First-principles data

BEEF-vdW gives KSe (Immm) a theoretical minimum direct energy gap of 1.261 eV.
LC-ωPBE gives BiCdNa (F-43m) a theoretical minimum direct energy gap of 2.956 eV.
hybrid DFT (HSE06) predicts that Li2NbO6Ta (Amm2) ((001)-plane biaxial strain: +0.5%) has a theoretical minimum direct energy gap of 5.089 eV.
PBE0 predicts that Cs2PbF6 (P-3m1) has a theoretical minimum direct energy gap of 6.725 eV, a VRH shear modulus G of 8.55 GPa, a Young's modulus E in the Hill approximation of 22.26 GPa, a second-order elastic constant C11 of 35.04 GPa, a second-order elastic constant C12 of 14.86 GPa and a second-order elastic constant C13 of 11.95 GPa.
hybrid DFT (HSE06) predicts that CGe2Pt3Zr3 (I-4m2) has a theoretical minimum direct energy gap of 0.934 eV and a m_h* (harmonic average over directions) of 0.324 m₀.
evGW0@r2SCAN predicts that AlCOSc (P63mc) has a theoretical minimum direct energy gap of 3.925 eV.
hybrid DFT (HSE06) predicts that CdS4Te2Zn5 (P3m1) has a theoretical minimum direct energy gap of 1.109 eV and a m_h* (harmonic average over directions) of 0.331 m₀.
hybrid DFT (HSE06) predicts that YSc2InN4 (P4mm) (+1.5% biaxial strain in the (001) plane) has a theoretical minimum direct energy gap of 1.474 eV.
DFT-PBEsol gives Ag2GeMgSeTe3 (Cm) (remark: doubtful: the gap is so narrow that the bands may be crossed or inverted) a theoretical minimum direct energy gap of 0.128 eV.
hybrid DFT (HSE06) gives chalcostibite CuS2Sb (Pnma) ((100)-plane biaxial strain: +2.4%) a theoretical minimum direct energy gap of 1.341 eV. As measured, unstrained CuS2Sb (Pnma) has a smallest direct gap of 1.45 eV (powder, diffuse reflectance).
DFT-PBEsol gives I6K2RbY (R3) a theoretical minimum direct energy gap of 3.568 eV.
DD-RSH-CAM predicts that GaAl3N4 (Cm) has a theoretical minimum direct energy gap of 5.595 eV. As measured, GaAl3N4 (alloy, P63mc) has a band gap of 5.2 eV (film, doped, 295 K, photoluminescence).
M08-SO predicts that rutile SnO2 (P42/mnm) has a theoretical minimum direct energy gap of 6.174 eV. In experiments on SnO2 (P42/mnm), the band gap is 3.5 eV (approximate).
HSEsol predicts that CaHgNaSb (F-43m) has a theoretical minimum direct energy gap of 0.642 eV.
HSE06@PBE predicts that STeW (R3m) (pressure: 2 GPa) has a theoretical minimum direct energy gap of 1.945 eV.
hybrid DFT (HSE06) predicts that Li2SnGeSe3S (Cm) has a theoretical minimum direct energy gap of 2.352 eV.
hybrid DFT (HSE06) gives O4PSc (P2/c) a theoretical minimum direct energy gap of 5.744 eV.
DFT (LDA) predicts that MgIn2Te4 (I-42m) has a theoretical minimum direct energy gap of 0.610 eV.
hybrid DFT (HSE06) predicts that Al4As4GaInP2 (Cm) (cell parameters taken from InGaAl4P2Sb4) has a theoretical minimum direct energy gap of 1.234 eV.
DFT (r2SCAN) predicts that AgBr6Ca2Li (R3) (+4.5% strain applied along the [1-100] axis) has a theoretical minimum direct energy gap of 3.797 eV.
hybrid DFT (HSE06) predicts that BeCdHgSe3 (Imm2) has a theoretical minimum direct energy gap of 1.310 eV.
DFT (LDA) gives AlSe (C2/m) a theoretical minimum direct energy gap of 1.945 eV.
hybrid DFT (HSE06) predicts that 4H-ZnS (P63mc) (+1% uniaxial strain along [0001]) has a theoretical minimum direct energy gap of 3.235 eV, a strain-induced change in total energy of 1.193 meV atom⁻¹ and a uniaxial tensile stress (negative in compression) of 1.171 GPa. As measured, unstrained ZnS (4H, P63mc) has a band gap of 3.85 eV.
r2SCANh+SOC predicts that Bi2Se3 (P21/m) (-4.5% biaxial strain in the (100) plane) has a theoretical minimum direct energy gap of 1.198 eV, a strain-induced change in total energy of 22.92 meV atom⁻¹ and a mean biaxial stress (tension positive) of -2.022 GPa. When unstrained Bi2Se3 (tetradymite, R-3m) is measured, the band gap is 0.27 eV (298 K).